Computed values

formula, space group, theory, result, experimental value
monoclinic BiCaClO₂, P2₁/m, HSE06 hybrid DFT, V/N 20.0 A^3/atom, -
hexagonal B₄Os₃Sc, P6₃/m, r2SCAN meta-GGA, largest atomic magnetic moment 0.27 Bohr magnetons; magnetic polarization J 0.00 T; magnitude of the spin polarisation P at the Fermi energy 0.0 %; energy by which FM order is favored over the best competing order -8 meV per magnetic atom, -
monoclinic F₄LuRb, P2₁/m, DFT (PBEsol), fully quasi-harmonic average linear thermal expansivity at room temperature using the PBEsol functional 23.9 10⁻⁶/K; fraction of the positive contribution to thermal expansion canceled by modes with negative Grüneisen parameters at room temperature (PBEsol) 0.0 %, -
MgB4, Imma, r2SCAN meta-GGA, E_f 0.18 eV atom⁻¹, MgB4 (Pnma): formation enthalpy = -0.1527 eV/atom (calorimetry)